PBEsol gives hcp osmium (-2% [11-20] uniaxial strain) a volume of 13.8 Å³ per atom. As measured, unstrained Os (P63/mmc) has a volume of 13.99 Å³/atom (diffraction).

SevenNet-l3i5 (machine-learned potential) gives MgAg in R-3m a volume of 19.0 Å³ per atom. When MgAg (Pm-3m) is measured, the volume is 16.85 Å³/atom (diffraction).

MS2 gives B2 TiRu a volume of 14.4 Å³ per atom. Experiment gives TiRu (Pm-3m) a volume of 14.47 Å³/atom (diffraction).

rVV10 gives W2Mo2Te5SSe2 in Cm ((100) plane strained biaxially by -2.4%) a volume of 23.5 Å³ per atom.

LAK predicts that Hg5Se2Te3 in I-4m2 has a volume of 35.3 Å³ per atom.

CHGNet 0.3.0 (machine-learned potential) predicts that CaCu5-type LaCo5 in P6/mmm has a volume of 14.5 Å³ per atom. As measured, it has a volume of 14.96 Å³/atom (diffraction).

PET-OMat-S (machine-learned potential) gives divanadium pentoxide in I4/mmm (5 GPa) a volume of 15.4 Å³ per atom. Measurements on V2O5 (Pmmn) at ambient pressure find a volume of 12.80 Å³/atom (292 K, diffraction).

LDA predicts that W3Mo3B2P2 in Amm2 ((001) plane strained biaxially by -2%) has a volume of 12.1 Å³ per atom.

rigid-ion Morse (force field) gives ilmenite nickel titanium trioxide a volume of 10.4 Å³ per atom. When it is measured, the volume is 10.08 Å³/atom (diffraction).

PBE gives Ba3HfZrSnO9 in Amm2 a volume of 14.9 Å³ per atom.

PBE gives Hg2SeTe in P3m1 (remark: doubtful) a volume of 33.9 Å³ per atom.

PET-OMAD-S (machine-learned potential) gives CoMoGe2 in P21 (+1% [010] uniaxial strain) a volume of 13.8 Å³ per atom.

revPBE+D3(BJ) gives AuAl in P21/m (remark: doubtful: it relaxed to a cell whose proportions differ from the given one's by over 8%) a volume of 16.3 Å³ per atom.

r²SCAN predicts that Sc2GaN3 in Immm (at 5 GPa) has a volume of 10.6 Å³ per atom.

PBEsol predicts that Zr3N2O3 in Cmc21 (+2.25% biaxial strain in the (001) plane) has a volume of 14.6 Å³ per atom.

r²SCAN gives TiNbN2 in I41/amd a volume of 10.2 Å³ per atom.